First-principles data

formula & symmetry & system & theory & remark & result & measured \\
\hline
AlO$_3$Sc & C2/m & - & RPBE & - & energy of formation -3.11 eV per atom & - \\
2H-Si$_{0.5}$Ge$_{0.5}$ & - & - & optB88-vdW & - & elastic Debye temperature 448.9 K & - \\
Ba$_2$NbO$_6$Ru & P4/mmm & - & PBE & - & volume 13.7 Å³ per atom & - \\
ZrSnO4 & Cmmm & -2% biaxial strain in the (010) plane & PBEsol & doubtful & strain normal to the (010) plane 0.681 % & - \\
Bi$_3$Cl$_3$Pt$_4$Tl$_2$ & - & free-standing 2D crystal & r2SCAN & - & theoretical smallest direct gap 1.607 eV & - \\
GeNbO$_4$ & Pc & constrained to the NbZrO$_4$ lattice & PBEsol & - & mean distance to the nearest neighbour 1.946 Å; mean distance from the Ge site to its 7 nearest neighbours 2.084 Å & - \\
GeO$_7$SiY$_2$ & Cm & -3% [010] uniaxial strain, lateral dimensions fixed & PBEsol & - & energy relative to the unstrained cell 7.069 meV/atom; uniaxial stress, positive in tension -5.174 GPa & - \\
BaTaTe$_3$ & P6$_3$/mmc & under an applied pressure of 4.5 GPa & PBEsol & - & change in volume -7.822 % & - \\
SnO2 & I-4 & - & PBE & doubtful & hole mass (harmonic mean over directions) 9.067 m_e & - \\
gallium arsenide (GaAs) & Fm$\bar{3}$m & constrained to the InAs lattice & RPBE & - & density of states within about 0.2 eV of the Fermi level 0.749 states/eV per atom; mean Fermi velocity 7.935 10⁵ m/s & - \\
CuF$_4$Tl & R$\bar{3}$m & - & LDA (VWN) & - & net moment 0.00 μB per atom & - \\
Co$_3$Fe$_4$ & R$\bar{3}$m & under an applied pressure of 2.5 GPa & PW91 & - & net moment 2.09 μB per atom & - \\
C$_4$Mo$_3$Nb$_3$ & P4mm & - & LAK & - & density of states within about 0.2 eV of the Fermi level 0.447 states/eV per atom & - \\
F$_6$FeV & P4$_2$/mcm & - & PBE+U & - & energy of formation -2.79 eV per atom & - \\
R8 silicon & R$\bar{3}$ & under biaxial strain of +1% in the (0001) plane & SCC-DFTB (tight binding) & - & theoretical smallest direct gap 0.850 eV & unstrained Si (diamond, Fd-3m): smallest direct gap 3.4 eV (approximate) \\
NbWSe4 & P-6m2 & - & LDA & - & density of states within about 0.2 eV of the Fermi level 0.465 states/eV per atom & - \\
AlAs$_2$Ga$_2$Sb & Imm2 & +1.5% axial strain in the [100] direction & r2SCAN & - & lattice constant a 4.189 Å; lattice constant b 4.130 Å; lattice constant c 17.37 Å; density 4.842 g/cm³; mean distance to the nearest neighbour 2.511 Å; shortest distance from Sb to its first shell of neighbours 2.618 Å & - \\
Bi$_2$In$_3$Sb & Pmm2 & under biaxial strain of +2% in the (001) plane & PBEsol & - & longest distance from Sb to its first shell of neighbours 3.045 Å & - \\
ordered Hf$_{0.5}$Ti$_{0.5}$N & P4/mmm & - & PBE & - & volume 10.7 Å³ per atom & - \\
arsenic sulfoiodide (AsSI) & Pnma & under biaxial strain of +2% in the (001) plane & PBE0@PBE & - & theoretical band gap 2.70 eV & - \\
SiO2 & P6222 & +1% biaxial strain in the (10-10) plane & MACE-MPA-0 (machine-learned potential) & - & volume 14.1 Å³ per atom & unstrained SiO2 (P6222): volume 13.23 Å³/atom (diffraction) \\
TiAu & Pm-3m & on the lattice of TiZn & PBE & doubtful & elastic constant C11 212.7 GPa & - \\
ordered GeS0.25Se0.25Te0.5 & - & ultrathin sheet & rev-vdW-DF2 & - & hole mass (harmonic mean over directions) 0.168 m_e & - \\
indium(I) chloride (InCl) & Cmcm & -2.4% axial strain in the [010] direction & PBEsol & - & energy relative to the unstrained cell 1.253 meV/atom; uniaxial stress, positive in tension -0.584 GPa & - \\